{"compound": "SiF adsorbed on W(110)", "system": "1.14 nm² cell", "method": "RPBE//rev-vdW-DF2", "adlayer energy of formation normalized per adsorbate, 12.3 adsorbates per nm², reference gases HF, SiH4 and H2 [eV]": -1.71}
{"compound": "a-Si3N4 surface bearing 4.3 NH2 groups and 4.3 NH groups per nm²", "system": "butylsilane adsorbed, 1.16 nm² cell", "method": "HSE06-D3(BJ)//r2SCAN+rVV10", "remark": "not checked against measurements; one patch of a glass that a learned potential made; the slab has a lower form", "molecular adsorption energy, E(surface + molecule) − E(surface) − E(molecule) [eV]": -0.81}
{"compound": "amorphous indium gallium oxide with an atomic In:Ga ratio of 1:1", "system": "O atom (neighbours Ga at 1.95 Å (which has 5 O), In at 2.03 Å (3 O), In at 2.17 Å (5 O); 2.75 Å from the defect) at an O vacancy (charge +1; the missing O was bonded to 1 In and 2 Ga; nearest metals In at 1.5 Å, Ga at 1.8 Å, Ga at 3.5 Å, Ga at 3.5 Å and In at 3.5 Å)", "method": "LAK on r2SCAN geometries", "remark": "not checked against measurements; a learned potential made the glass; this form is never the stable one in HSE06", "A_iso(¹⁷O) [MHz]": -30.5, "smallest-magnitude principal value of the ¹⁷O hyperfine tensor [MHz]": -19.0, "principal ¹⁷O HFCC (middle in magnitude) [MHz]": -20.3, "largest-magnitude principal value of the ¹⁷O hyperfine tensor [MHz]": -52.3}
{"compound": "Al(CH3)Cl2(a) → AlCl2(a) + CH3(a) on the rhodium (211) surface", "method": "RPBE//rev-vdW-DF2", "remark": "this method puts whole depositions too far uphill", "reaction energy for separately adsorbed reactants and products [eV]": -0.51}
{"compound": "gaseous Sb(SiH3)3", "method": "PBE0-D3(BJ)", "R(Sb-Si), central atom-ligand [angstrom]": 2.566, "IAO charge on the central Sb [e]": -0.03, "QTAIM charge on the central Sb [e]": -0.22}
{"compound": "a-InGaZnO (In:Ga:Zn = 3:1:1)", "system": "O atom (bonded to 3 In; 2.52 Å from the defect) at an O vacancy holding one H (charge -1; as H on metal; the missing O was bonded to 3 In and 1 Ga; nearest metals Ga at 1.4 Å, In at 2.0 Å, In at 2.5 Å, In at 3.6 Å and Ga at 3.9 Å)", "method": "LAK on r2SCAN geometries", "remark": "such values missed their lab check; a learned potential made the glass; metals trap two of the electrons, and in HSE06 such forms are almost never as stable as charge +1", "¹⁷O quadrupole coupling C_Q (eQV_zz/h) [MHz]": 4.23}
{"compound": "IGZO", "space_group": "R3m, #160", "system": "As on the In site (As_In), ordered model, charge +2, no free-carrier scattering, averaged over directions", "method": "r2SCAN + T-matrix and Boltzmann transport", "remark": "this method missed its lab check on dopants that give free carriers; the defect's scattering is probably a little low; the real, disordered material conducts heat much less well", "defect concentration giving Δκ_L/κ_L,0 = −10% at 300 K [per cm³]": 6.5e+19}
{"compound": "ZrO2(-111) (monoclinic, clean surface)", "system": "N atom (in H6NSi2; bonded to 2 Si, and to Zr of the surface) of reacted trisilylamine (split into SiH3 (on O) and H6NSi2 (on Zr)), coverage 0.75 per nm²", "method": "r2SCAN+rVV10", "remark": "other products may be lower", "N-Si bond length (min) [angstrom]": 1.70, "distance from N to its farthest bonded Si neighbor [angstrom]": 1.71, "d(N–Zr_surf) [angstrom]": 2.18, "vertical position with respect to the top non-H surface atom prior to adsorption [angstrom]": 0.9}
{"compound": "Al-site Ag at the symmetric tilt grain boundary with (101) boundary plane and [010] tilt axis in θ-CuAl2", "system": "substituting on the most open Al site, one solute atom per 0.92 nm²", "method": "r²SCAN", "remark": "not checked against measurements; a lower structure of the clean boundary exists", "energy of the segregated solute minus that of the solute on a substitutional site in bulk CuAl2 [eV]": -0.26}
{"compound": "a-InGaZnO (In:Ga:Zn = 4:2:3)", "system": "O atom (bonded to 2 In, 1 Ga and 1 Zn; 3.55 Å from the defect) at interstitial H (charge +1; as a hydroxyl; nearest metals Zn at 2.4 Å, In at 2.5 Å, Zn at 2.6 Å, In at 2.7 Å and Ga at 3.0 Å)", "method": "r²SCAN", "remark": "not checked against measurements; a learned potential made the glass; without the cell's charged background, about 0.2 eV higher per unit of positive charge; with the core hole its sign may differ", "O 1s binding energy shift without final-state effects, relative to the O average in the defect-free film [eV]": 0.09, "initial-state O 1s core-level shift (CLS) from the same atom's binding energy in the pristine structure [eV]": 0.04}
{"compound": "a-InGaZnO (In:Ga:Zn = 2:1:1)", "system": "O atom (of a hydroxyl; neighbours Zn at 2.04 Å (which has 4 O), In at 2.14 Å (6 O), Ga at 2.18 Å (5 O); H at 1.022 Å; 1.02 Å from the defect) at interstitial H (charge +1; as a hydroxyl; nearest metals Zn at 2.4 Å, Ga at 2.5 Å, In at 2.6 Å, In at 2.7 Å and In at 2.7 Å)", "method": "LAK ΔSCF on r2SCAN geometries", "remark": "a learned potential made the glass; without the cell's charged background, about 0.2 eV higher per unit of positive charge", "E_B(O 1s) − ⟨E_B(O 1s, defect-free film)⟩ [eV]": 1.47}
{"compound": "gas-phase reaction PH2(OiPr) → PH2(OH) + propene", "method": "CCSD(T)//PBE0-D3(BJ)", "remark": "not checked against measurements", "ΔrH(298 K) [kJ/mol]": 70.6}
{"compound": "amorphous indium gallium oxide with an atomic In:Ga ratio of 1:5", "system": "Ga atom (neighbours O at 1.81, 1.82 and 1.84 Å; nearest metal Ga at 2.74 Å; 2.36 Å from the defect) with the most spin in its sphere at an O vacancy (charge +1; the missing O was bonded to 3 Ga; nearest metals Ga at 1.8 Å, Ga at 2.2 Å, Ga at 2.4 Å, Ga at 3.4 Å and Ga at 3.5 Å)", "method": "HSE06 on r2SCAN geometries", "remark": "a learned potential made the glass; this form is never the stable one in HSE06", "site-projected s spin magnetisation (PAW sphere) [electrons]": 0.063, "p component of the local spin magnetization in the PAW sphere [electrons]": 0.108, "on-site d spin population (PAW sphere) [electrons]": 0.014}
{"compound": "reaction H2O* → OH* + H* on Si-terminated CoSi2(111) precovered with 5.4 SiCl per nm²", "system": "1.12 nm² cell", "method": "rev-vdW-DF2", "d_TS(O-H), breaking bond [angstrom]": 1.29, "absolute value of the transition-state imaginary frequency, frozen slab [cm⁻¹]": 1234, "Bader charge on the adsorbate in the transition state (net) [e]": -0.42, "zero-point energy contribution to the forward activation barrier [eV]": -0.19}
{"compound": "zinc blende Zn0.67Mg0.33O doped with Y on 4.17% of cation sites, charge-compensated by cation vacancies on 2.08% of cation sites", "system": "stress-free, one quasi-random Zn29Mg16Y2O48 cell", "method": "HSE06 on r2SCAN+rVV10 geometries", "remark": "this method missed its lab check", "calculated band gap (counting any defect levels) [eV]": 3.04}
{"compound": "an extra Ag atom in amorphous Na2Si2O5", "system": "Fermi level at mid-gap", "method": "DD-PBE0 on r2SCAN geometries", "remark": "not checked against measurements; a learned potential made the glass", "ground-state charge state [e]": 1}
{"compound": "A15 trimolybdenum silicide", "method": "optB88-vdW//rev-vdW-DF2 in VASP", "formation enthalpy [eV atom⁻¹]": -0.25, "measured": "formation enthalpy -125.2 kJ/mol (298 K, combustion calorimetry)"}
{"compound": "the reaction Co(tmeda)Cl2* → Co(tmeda)Cl* + Cl* on Co/Si-terminated CoSi(100)", "system": "tmeda: tetramethylethylenediamine", "method": "RPBE//rev-vdW-DF2", "activation energy (E_a) relative to the adsorbed reactant state [eV]": 0.13, "E_TS − E(gas-phase reactant) [eV]": -1.01}
{"compound": "Ru(C2H4)Cl(CO)3 on the (0001) surface of ruthenium", "method": "rev-vdW-DF2", "remark": "this method missed its lab check; a ligand is bound by another atom than usual; some starts fell apart, so it may be short-lived", "formation energy E_f with respect to solid ruthenium and gaseous CH4, H2O, HCl and H2 [eV]": 3.48}
{"compound": "Al-terminated RuAl(100) with an adlayer of CH3", "system": "1.07 nm² cell", "method": "RPBE//rev-vdW-DF2", "remark": "not checked against measurements", "integral adsorption energy per adsorbate at 9.3 nm⁻² (negative if bound) [eV]": -1.44, "integral adsorption energy per adsorbate at 10.2 nm⁻² (negative if bound) [eV]": -1.24, "integral adsorption energy per adsorbate at 11.2 nm⁻² (negative if bound) [eV]": -1.04}
{"compound": "reaction SeOF(g) + e⁻ → SeO⁺(g) + F⁻(g) + e⁻", "method": "ωB97M-V//ωB97X-D3(BJ)", "remark": "not checked against measurements", "reaction threshold energy from thermochemistry at 0 K [eV]": 10.07}
{"compound": "OH⁻-induced rupture of the Si–F bond of Si(OH)F2-F in aqueous media", "system": "3 further explicit waters, etchant at 1 mol/L, associative path", "method": "r2SCAN-D4/SMD//B3LYP-D4", "remark": "this method missed its lab check; the change with temperature is unreliable", "log10 of the pseudo-first-order Eyring rate constant per bond in s⁻¹ at 80 °C and 1 mol/L etchant": 6.5}
{"compound": "gas-phase dissociation GaMe(vinyl)⁺ → Ga(vinyl)⁺ + CH3", "method": "ωB97M-V//ωB97X-D3(BJ)", "remark": "not checked against measurements", "0 K dissociation energy [eV]": 3.30}
{"compound": "gaseous Fe(C4H6)(CO)⁻", "system": "anion of: (butadiene)(carbonyl)iron", "method": "ωB97M-V//ωB97X-D3(BJ)", "ground-state spin multiplicity (2S + 1)": 4}